Simulation summary

Task: estimate the r2SCAN result for Ca2AuAg (P4/mmm).
Answer: resistivity at 300 K 11.5 μΩ cm

Task: estimate the r2SCAN result for LaPdGaSi (R3m, No. 160).
Answer: resistivity at 300 K 26.0 μΩ cm

Task: estimate the r2SCAN result for YTiRuAg (P4mm, No. 99).
Answer: resistivity at 300 K 42.9 μΩ cm

Task: estimate the PBEsol result for HfMo2TiN2 (Pm, No. 6).
Answer: resistivity at 300 K 26.5 μΩ cm

Task: estimate the r2SCAN result for CaYTeSe (R3m, No. 160).
Answer: resistivity at 300 K 42.6 μΩ cm

Task: estimate the PBEsol result for Ca2Rh3Sb (R-3m, No. 166).
Answer: resistivity at 300 K 35.6 μΩ cm

Task: estimate the r2SCAN result for Ta5Nb2 (R-3m).
Answer: resistivity at 300 K 19.8 μΩ cm

Q: What does r2SCAN give for SrZnInGe2 (Imm2, No. 44)?
A: The resistivity at 300 K is 22.2 μΩ cm.

Task: estimate the PBEsol result for Nb3TiC2Sn2 (P3m1).
Answer: resistivity at 300 K 21.7 μΩ cm

Task: estimate the r2SCAN result for Ta4GaZnC2 (P-6m2, No. 187).
Answer: resistivity at 300 K 28.7 μΩ cm

Task: estimate the r2SCAN result for YScIrZn (F-43m, No. 216).
Answer: resistivity at 300 K 20.3 μΩ cm

Task: estimate the r2SCAN result for BaRhIrSi2 (I-4m2, No. 119).
Answer: resistivity at 300 K 17.2 μΩ cm

Task: estimate the r2SCAN result for YScZn2 (Fm-3m, No. 225).
Answer: resistivity at 300 K 34.2 μΩ cm

Task: estimate the r2SCAN result for Ir4RhAl5 (P4/m).
Answer: resistivity at 300 K 5.5 μΩ cm

Task: estimate the r2SCAN result for W2Ti2Si3Ge (Pm).
Answer: resistivity at 300 K 25.9 μΩ cm

Task: estimate the PBEsol result for TiRu3B (Pm-3m, No. 221).
Answer: resistivity at 300 K 16.0 μΩ cm

Q: What does r2SCAN give for Y4Sc (I4/m, No. 87) (lattice parameters set to La4Sc values)?
A: The resistivity at 300 K is 95.5 μΩ cm.

Task: estimate the r2SCAN result for Nb2Pd (I4/mcm) (remark: doubtful).
Answer: resistivity at 300 K 103.2 μΩ cm

Q: What does PBEsol give for Pt6CuSb (Fm-3m, No. 225)?
A: The resistivity at 300 K is 22.8 μΩ cm.

Task: estimate the PBEsol result for Ca4SbAs (P4/mmm, No. 123).
Answer: resistivity at 300 K 21.7 μΩ cm

Task: estimate the PBEsol result for hcp Cd (P63/mmc, No. 194) ([11-20] axis strained uniaxially by -2.25%).
Answer: resistivity at 300 K 7.8 μΩ cm
Measurements on unstrained Cd (hcp, P63/mmc) find a resistivity of 7.3 μΩ cm (293 K).

Q: What does PBEsol give for HfVAl2 (I4/mmm)?
A: The resistivity at 300 K is 22.3 μΩ cm.

Q: What does r2SCAN give for Mg2Sc2Rh3 (R-3m, No. 166)?
A: The resistivity at 300 K is 12.4 μΩ cm.

Q: What does r2SCAN give for BaCaCuGa (R3m, No. 160)?
A: The resistivity at 300 K is 61.6 μΩ cm.

Q: What does r2SCAN give for Mg6ZnSi (Pm-3)?
A: The resistivity at 300 K is 20.1 μΩ cm.

Q: What does r2SCAN give for LaCo2B2 (I4/mmm, No. 139) (at 6 GPa)?
A: The resistivity at 300 K is 20.2 μΩ cm.
Measurements on LaCo2B2 (I4/mmm) at ambient pressure find a resistivity of 70 μΩ cm (polycrystal, 300 K, DC four-probe).

Task: estimate the PBEsol result for TiN (R3m, No. 160) (remark: doubtful).
Answer: resistivity at 300 K 36.6 μΩ cm
Experimentally, TiN (Fm-3m) has a resistivity of 25 μΩ cm (bulk).

Q: What does r2SCAN give for Pd2Cu3In (P-62m, No. 189)?
A: The resistivity at 300 K is 5.8 μΩ cm.

Task: estimate the PBEsol result for BaCu2Al (R-3m).
Answer: resistivity at 300 K 18.1 μΩ cm

Task: estimate the r2SCAN result for RuCu3 (Pmmm, No. 47).
Answer: resistivity at 300 K 13.4 μΩ cm

Task: estimate the r2SCAN result for ZrTi2Si2 (P4/mbm).
Answer: resistivity at 300 K 25.7 μΩ cm

Task: estimate the PBEsol result for Ru7Al (Fmm2, No. 42).
Answer: resistivity at 300 K 32.8 μΩ cm